Crystal & Symmetry & Theory & Formation enthalpy [eV atom⁻¹] & measured \\
\hline
triclinic tungsten trioxide & P$\bar{1}$, No. 2 & DFT (r2SCAN) & -2.31 & formation enthalpy -2.18 eV/atom (triclinic) \\
HfB2O5 & C2/c & DFT (r2SCAN) & -3.02 & - \\
Ru$_{2}$TiGe & P4/mmm, No. 123 & hybrid DFT (HSE06) & -0.87 & - \\
WRu$_{6}$Si & P$\bar{6}$m2, No. 187 & DFT (r2SCAN) & -0.04 & - \\
Th$_{5}$Sn$_{2}$As$_{4}$N$_{4}$ & R$\bar{3}$m, No. 166 & r2SCAN+rVV10 & -1.51 & - \\
monoclinic nickel diphosphide & - & DFT (r2SCAN) & -0.41 & formation enthalpy -129 kJ/mol (powder, thermochemical tables) \\
Na8Al6Si6O25 & P23 & DFT (r2SCAN) & -2.85 & - \\
magnesium metagermanate & C2/m, No. 12 & DFT (r2SCAN) & -2.34 & MgGeO3 (phase not stated): formation enthalpy -1208.3 kJ/mol, or -2.5046 eV/atom (298 K) \\
KY$_{6}$O$_{6}$ & I4/mmm, No. 139 & r2SCAN+rVV10 & -2.92 & - \\
YAg$_{3}$Sc$_{2}$S$_{6}$ & P31m, No. 157 & DFT (r2SCAN) & -1.47 & - \\
LiAsTeO$_{6}$ & R3, No. 146 & r2SCAN+rVV10 & -1.42 & - \\
La$_{3}$Tl & Pm$\bar{3}$n, No. 223 & DFT (LDA) & -0.21 & - \\
Zr$_{36}$CoAu$_{17}$C$_{18}$ & Amm2, No. 38 & DFT (r2SCAN) & -0.73 & - \\
RbF·H2O & Pmma & DFT (r2SCAN) & -1.79 & - \\
Cr3Nb5Se20 & Pm & r2SCAN+rVV10 & -0.79 & - \\
Co2Ni5Ga4Sb4 & R-3m & DFT (r2SCAN) & -0.24 & - \\